Calculated properties

At the r²SCAN level, CsKCd$_2$Cl$_4$Br$_2$ [I4/mmm, tetragonal] shows a density of 3.841 g/cm³, a mean distance to the nearest neighbour of 2.861 Å, a lattice constant a of 7.400 Å, a lattice constant c of 11.03 Å, a mean distance from Cs to its 12 nearest neighbours of 3.767 Å and a mean distance from K to its 12 nearest neighbours of 3.767 Å. At the rMS-RPBEl level, W$_5$AlN$_6$ [P3m1, trigonal] shows a formation energy of -0.03 eV per atom. At the GGA-PBEsol level, BaMg$_2$As$_2$ [Fddd, orthorhombic] shows a formation energy of -0.88 eV per atom. According to HSE, NiInSn [Ima2] has a density of states within about 0.4 eV of the Fermi level of 0.331 states/eV per atom and a highest zone-centre vibration of the computed cell of 202.8 cm⁻¹. According to GGA-PBEsol, KGaGeS$_4$ [I$\bar{4}$, tetragonal] (with the lattice vectors of KGaSnS$_4$) has a static dielectric constant of 8.4. At the HSE03 level, FrFeF$_6$ [R$\bar{3}$m, rhombohedral] (remark: without LO-TO splitting) shows a highest zone-center phonon frequency of 683 cm⁻¹. According to r²SCAN, Sr2HfSe4 [Pbam] (remark: without LO-TO splitting) has a highest zone-center phonon frequency of 212 cm⁻¹. At the B1WC level, Cs$_2$CaCd$_2$S$_4$ [C2/m, monoclinic] (with the lattice vectors of Cs$_2$CaCd$_2$Se$_4$) shows a computed band gap of 2.78 eV. At the r²SCAN level, K$_2$PtTe$_2$ [Immm, orthorhombic] shows a volume of 32.7 Å³ per atom. According to SevenNet-l3i5+D3(BJ) (machine-learned potential), CaMg$_5$P$_4$ [P$\bar{3}$m1, trigonal] (under biaxial strain of +2.4% in the (0001) plane) has a lowest optical phonon at the zone centre (negative if imaginary) of 84.36 cm⁻¹. According to GGA-PBEsol, MgPdO$_3$ [P6$_3$22, hexagonal] has a bulk modulus of 120 GPa. At the PET-MAD-S 1.6 (machine-learned potential) level, NbMoW$_2$ [P4/mmm, tetragonal] shows a volume of 16.4 Å³ per atom. At the r²SCAN level, ordered ZnSe$_{0.125}$Te$_{0.875}$ [P3m1, trigonal] (under biaxial strain of -1% in the (10$\bar{1}$0) plane) shows a volume of 27.5 Å³ per atom. At the r²SCAN level, ordered MgSe$_{0.75}$Te$_{0.25}$ [Cm, monoclinic] (uniaxially strained by -0.5% along [010]) (remark: without LO-TO splitting) shows a highest zone-center phonon frequency of 310 cm⁻¹. At the GGA-PBEsol level, Be$_2$Pb$_2$P$_3$Sb [C2, monoclinic] shows a density of states within about 0.2 eV of the Fermi level of 0.086 states/eV per atom, a shear modulus (Hill average) of 35.16 GPa, a Young's modulus (Hill average) of 88.93 GPa, a Poisson's ratio (Hill average) of 0.264, a longitudinal speed of sound in a polycrystal of 4.268 km/s and a transverse speed of sound in a polycrystal of 2.415 km/s. According to rVV10, iron disilicide [P4/mmm, tetragonal] (+2% strain along [001], no Poisson relaxation) (remark: without LO-TO splitting) has a highest zone-center phonon frequency of 492 cm⁻¹. According to DFT-LDA, MnSnN2 [I-42d] (on the lattice of ZnSnN2) has a net magnetic moment of 1.21 μB per atom. At the PBEsol+D3 level, zinc-blende MgSe [F-43m] (+1.5% biaxial strain in the (111) plane) shows a lowest optical phonon at the zone centre (negative if imaginary) of 279.2 cm⁻¹. According to r²SCAN, YAl3O6 [R-3] has a formation energy of -3.25 eV per atom. According to MS0, SrSnSe$_2$ [P4/mmm, tetragonal] has a volume of 29.4 Å³ per atom. According to r²SCAN, w-boron nitride ([1$\bar{1}$00]–[11$\bar{2}$0] shear strain: +1.12%) (remark: without LO-TO splitting) has a highest zone-center phonon frequency of 1146 cm⁻¹. In the lab, unstrained BN (hexagonal layered (h-BN), P63/mmc) shows a highest zone-centre phonon of 1365 cm⁻¹ (powder, Raman spectroscopy). At the SevenNet-0 (machine-learned potential) level, YSc$_3$Al$_4$Pb$_4$ [Cm, monoclinic] (with the lattice vectors of YSc$_3$Al$_4$Ge$_4$) shows a lowest optical phonon at the zone centre (negative if imaginary) of 40.35 cm⁻¹. At the GGA-PBEsol level, CaCo2SiPb [I4mm] shows a lowest optical phonon at the zone centre (negative if imaginary) of 116.1 cm⁻¹. At the r2SCAN+SOC level, HfMoSi$_2$C$_4$ [P3m1, trigonal] (+2% equibiaxial strain in (0001), other strain components zero) (remark: doubtful: the average over energy may be far from the value at the Fermi level itself, and can even change the other way) shows a density of states within about 0.2 eV of the Fermi level of 0.313 states/eV per atom.